DFT results

Task: estimate the r2SCAN+rVV10 shifted to the HSE06 gap result for AgHgS (space group C2/m, #12).
Answer: n (λ = 589 nm, E at 47° to c) 3.00, index of refraction along b at a wavelength of 589 nm 3.03 and refractive index n at 30° from [100] (λ = 589 nm) 4.21

Q: What does r2SCAN shifted to the HSE06 gap give for Sr(NH2)2 (strontium amide) (space group P21/c, #14)?
A: The n (λ = 589 nm, E at 35° to c) is 1.64, the index of refraction along b at a wavelength of 589 nm is 1.64 and the refractive index n at 15° from [100] (λ = 589 nm) is 1.66.

Q: What does r2SCAN+U shifted to the HSE06 gap give for Na2MnSiO4(CO3) (space group P21/m, #11)?
A: The refractive index n at 12° from [100] (λ = 589 nm) is 1.79, the index of refraction along b at a wavelength of 589 nm is 1.83 and the n (λ = 589 nm, E at 10° to c) is 1.97.

Q: What does r2SCAN+U shifted to the HSE06 gap give for CoSO4 (cobaltous sulfate) (space group Pnma, #62)?
A: The refractive index along the a axis at 589 nm is 1.72, the index of refraction along b at a wavelength of 589 nm is 1.73 and the c-axis refractive index at 589 nm is 1.72.

Q: What does r2SCAN+rVV10 shifted to the HSE06 gap give for hexagonal perovskite caesium copper trichloride (space group P6122, #178)?
A: The ordinary refractive index at 589 nm is 1.87 and the c-axis refractive index at 589 nm is 1.91.
When it is measured, the refractive index is 1.75 (powder, at 589 nm, in the basal plane, grain immersion) and the refractive index is 1.885 (powder, at 589 nm, along c, grain immersion).

Q: What does r2SCAN+rVV10 shifted to the HSE06 gap give for Ba2GeSe5 (space group P21/c)?
A: The principal refractive index at 589 nm (axis nearly normal to the ab plane) is 2.65, the index of refraction along b at a wavelength of 589 nm is 2.89 and the refractive index n at 8° from [100] (λ = 589 nm) is 2.96.

Task: estimate the r2SCAN+rVV10 shifted to the HSE06 gap result for C12H32S2Si4 (space group P-1).
Answer: 589 nm refractive index along an indicatrix axis inclined at 25° to b 1.68, refractive index n at 15° from [100] (λ = 589 nm) 1.69 and n (λ = 589 nm, E at 42° to c) 1.74

Task: estimate the r2SCAN+rVV10 shifted to the HSE06 gap result for Tl2GeSe3 (space group P-1).
Answer: refractive index n at 37° from [100] (λ = 589 nm) 3.30, 589 nm refractive index along an indicatrix axis inclined at 56° to b 3.53 and n (λ = 589 nm, E at 37° to c) 3.78

Task: estimate the r2SCAN+U shifted to the HSE06 gap result for Na3Sc3VO8 (space group R-3m, #166).
Answer: ordinary refractive index at 589 nm 1.98 and c-axis refractive index at 589 nm 1.81

Q: What does r2SCAN+rVV10 shifted to the HSE06 gap give for AgIn2SbTe2 (space group Cmc21, #36)?
A: The refractive index along the a axis at 589 nm is 3.90, the index of refraction along b at a wavelength of 589 nm is 3.19 and the c-axis refractive index at 589 nm is 3.43.

Task: estimate the r2SCAN shifted to the HSE06 gap result for Ca2InGaO5 (space group Cmc21, #36).
Answer: refractive index along the a axis at 589 nm 1.92, index of refraction along b at a wavelength of 589 nm 1.90 and c-axis refractive index at 589 nm 1.91

Q: What does r2SCAN shifted to the HSE06 gap give for Ag8SeCl6 (space group R-3, #148)?
A: The ordinary refractive index at 589 nm is 2.42 and the c-axis refractive index at 589 nm is 2.52.

Q: What does r2SCAN+rVV10 shifted to the HSE06 gap give for C16H16N4OS (space group P-1, #2)?
A: The n (λ = 589 nm, E at 35° to c) is 1.73, the 589 nm refractive index along an indicatrix axis inclined at 39° to b is 1.83 and the refractive index n at 36° from [100] (λ = 589 nm) is 2.23.

Q: What does r2SCAN+rVV10 shifted to the HSE06 gap give for CH4N3Rb (rubidium guanidinate) (space group Pnma, #62)?
A: The refractive index along the a axis at 589 nm is 1.68, the index of refraction along b at a wavelength of 589 nm is 1.84 and the c-axis refractive index at 589 nm is 1.71.

Task: estimate the r2SCAN shifted to the HSE06 gap with spin–orbit coupling result for Ba2PoF8 (space group Imm2, #44).
Answer: refractive index along the a axis at 589 nm 1.73, index of refraction along b at a wavelength of 589 nm 1.76 and c-axis refractive index at 589 nm 1.68

Q: What does r2SCAN+rVV10 shifted to the HSE06 gap give for CsRb3Ag2Sb2 (space group Pm, #6)?
A: The n (λ = 589 nm, E at 36° to c) is 2.82, the index of refraction along b at a wavelength of 589 nm is 3.43 and the refractive index n at 52° from [100] (λ = 589 nm) is 3.57.